Computed values

Q: What does r2SCAN+rVV10 give for C6H4Br2O2S [Cc]?
A: The mean atomic volume is 13 Å³ per atom.
Experiment gives it a volume of 13.84 Å³/atom (173 K, diffraction).

Q: What does r²SCAN give for Rh3Sb [P6_3/mmc]?
A: The mean atomic volume is 15 Å³ per atom.